La2O2Cl in No. 129 / r2SCAN+rVV10 / lowest plasma frequency of any direction 0.13 eV / highest plasma frequency of any direction 1.99 eV / root-mean-square Fermi velocity 3.10 10⁵ m/s / resistivity times mean free path 58.6 10⁻¹⁶ Ω m² / resistivity times mean free path, along the best axis 39.1 10⁻¹⁶ Ω m² / spin polarisation of the current, negative for the minority spin 0.0 %
LiBeVO4 in I212121 / r²SCAN / density 3.16 g/cm³ / energy above competing phases 44 meV/atom / cohesive energy 5.67 eV/atom
KBeAs in No. 198 / HSE06 / computed band gap 1.93 eV
MgCu4In in No. 216 / r²SCAN / density 7.66 g/cm³ / cohesive energy 3.40 eV/atom / states at Fermi level 0.427 per eV per atom
Zr2Mn2BeSn in No. 63 / r²SCAN / largest atomic moment 3.38 μB / magnetisation 0.00 T / size of the spin polarisation at Fermi level 0.0 % / lead of parallel spins over the best other order -21 meV per magnetic atom
Ta2Nb3As2P3 in P63/mmc / HSE06 / computed band gap 0.00 eV
ramsdellite MnO2 in Pnma / r²SCAN / formation energy -2.00 eV per atom; vs lab value: formation enthalpy -520.1 kJ/mol (orthorhombic, 298 K)
sodium thallide (NaTl) in No. 63 / r²SCAN / volume 29.4 Å³ per atom; vs lab value: NaTl (Fd-3m): volume 26.19 Å³/atom (diffraction)
RhTeI in No. 11 / r2SCAN+D4 / formation energy -0.42 eV per atom
Li2MoNF5 in No. 1 / r²SCAN / computed least direct gap 1.13 eV
K7Au2O3I3 in Amm2 / HSE06 / computed band gap 3.27 eV
Mg2Cd2SeS3 in No. 26 / r2SCAN+rVV10 / formation energy -1.19 eV per atom
LiAuIn2 in No. 63 / r²SCAN / magnetic moment 0.00 μB per atom
FeF6 in No. 148 / r2SCAN+U / density 3.06 g/cm³ / energy above competing phases 122 meV/atom / states at Fermi level 1.29 per eV per atom
Cr2O3(SO4)2 in No. 2 / r2SCAN+U / magnetic moment 0.00 μB per atom
Ce3Pd3Bi4 in No. 220 / r²SCAN (remark: the magnetic order is undecided) / largest atomic moment 0.91 μB / magnetisation 0.00 T / size of the spin polarisation at Fermi level 2 % / lead of parallel spins over the best other order -6 meV per magnetic atom
CoRuP in No. 189, double counting: fixed, kelvin: 600 / PBEsol+DMFT at 600 K with a fixed double counting, paramagnetic / paramagnet's gap by DMFT 0.0 eV / mass enhancement by DMFT 1.4 / electronic heat capacity coefficient γ by DMFT, per formula unit 13.2 mJ/(mol K²) / paramagnet's largest lasting local moment along one axis by DMFT 0.3 μB / largest instantaneous local moment along one axis by DMFT 1.51 μB
Co3CrI8 in No. 9 / r2SCAN+U+rVV10 / formation energy -0.34 eV per atom
TlLuO2 in No. 166 / r2SCANh / computed least direct gap 2.19 eV / density 10.62 g/cm³
anticotunnite lithium oxide / DD-r2SCANH / computed band gap 9.63 eV; vs lab value: Li2O (Fm-3m): band gap 8.0 eV
CaCoF6 in No. 148 / r²SCAN / magnetic moment 0.12 μB per atom
LuCuTe2 in No. 156 / vdW-DF-cx / formation energy -0.78 eV per atom
Rb2BaSnTe4 in No. 121 / HSE06 / computed band gap 1.77 eV
Li2Hg4O3 in Fmm2 / r²SCAN / magnetic moment 0.00 μB per atom
Be3H4F2 in No. 1 / r²SCAN / density 1.26 g/cm³ / energy above competing phases 61 meV/atom / cohesive energy 3.67 eV/atom
FeClF in P21 / r2SCAN+U / density 3.75 g/cm³
ScOs2Sb in No. 225, (110) slab / r2SCAN+rVV10 / work function 4.31 eV
GdGaF6 in No. 148 / r²SCAN / formation energy -3.60 eV per atom
LiNiF4 in No. 14 / r²SCAN / density 3.89 g/cm³ / energy above competing phases -1 meV/atom / cohesive energy 4.02 eV/atom
Lu2ZrO4(SeO4) in I-4 / r²SCAN / density 7.54 g/cm³ / cohesive energy 6.10 eV/atom
LuBi(BO3)2 in C2/m / r²SCAN / magnetic moment 0.00 μB per atom
La4Cr4O11 in Pm / r2SCAN+U / volume 12.4 Å³ per atom